CaAuZn2Si in I4mm, tetragonal / HSE12s / calculated bandgap energy 0.0 eV
PbO2 in C2/m, at 6 GPa / HSE06 / calculated bandgap energy 0.3 eV; vs observed: PbO2 (β, P42/mnm) at ambient pressure: optical gap 1.7 eV
LaSi2 in I41/amd, tetragonal, in the YSi2 lattice / HSE06 / calculated bandgap energy 0.0 eV; vs observed: unstrained LaSi2 (I41/amd): band gap 0 eV (a metal, no gap)
orthorhombic PtGe / PBEsol / calculated bandgap energy 0.0 eV; vs observed: band gap 0 eV (a metal, no gap)
BaZnTe2O7 in Ama2, orthorhombic, (001) biaxial strain, ε = -1% / DD-r2SCANH / calculated bandgap energy 4.8 eV
Sc2Ni2Ga in Immm, orthorhombic / optB88-vdW / calculated bandgap energy 0.0 eV
Au2SiSe3 in Cc, monoclinic / r2SCAN+SOC / calculated bandgap energy 1.2 eV
PtTiNb2S8 in P3m1, trigonal, under biaxial strain of +2.4% in the (0001) plane, other dimensions fixed / r2SCAN+D3(BJ) / calculated bandgap energy 0.0 eV
Mn2FeIn in F-43m, cubic / r2SCAN+rVV10 (remark: not the ground state) / calculated bandgap energy 0.0 eV
In2Ga4P3Sb3 in P3m1, trigonal / HSE06 / calculated bandgap energy 0.3 eV
MgHg4Se5 in R3m, rhombohedral, in the MgCd4Se5 lattice / r2SCAN / calculated bandgap energy 0.0 eV
Cu2VS4 in P-42m, tetragonal, (001) biaxial strain, ε = +0.8% / rVV10 / calculated bandgap energy 0.0 eV
AgInGeO4 in I-4 / MS-PBEl / calculated bandgap energy 0.6 eV
B2 NiMn in Pm-3m, cubic, +4.5% uniaxial strain parallel to [001] / r2SCAN / calculated bandgap energy 0.0 eV; vs observed: unstrained NiMn (L1_0, P4/mmm): band gap 0 eV (a metal, no gap)
Ba3Sb2O8 in R-3m, rhombohedral / DSH / calculated bandgap energy 6.5 eV
IrPtGe4 in P4/mmm, tetragonal / MS0 / calculated bandgap energy 0.0 eV
LiRuF6 in P312, trigonal, (0001) biaxial strain, ε = +1.2% / DD-RSH-CAM / calculated bandgap energy 7.8 eV
Rb2FCl in R-3m, on the lattice of Cs2FCl / HSE06 / calculated bandgap energy 5.7 eV
Nb2CN in Pmmn, orthorhombic / WC / calculated bandgap energy 0.0 eV
PdCu4Sb in F-43m, cubic, +2.25% shear deformation between [001] and [110] / PBEsol / calculated bandgap energy 0.0 eV
BaAg3Si in R3m, rhombohedral / HSE06 / calculated bandgap energy 0.0 eV
TlRbHgTe in F-43m / HSE06 / calculated bandgap energy 1.8 eV
KCa2TaO5 in Immm, orthorhombic / HSE06 / calculated bandgap energy 4.8 eV
Mg2Sn2Se3Te in Cm, monoclinic, (100) biaxial strain, ε = -2% / GLLB-SC / calculated bandgap energy 0.8 eV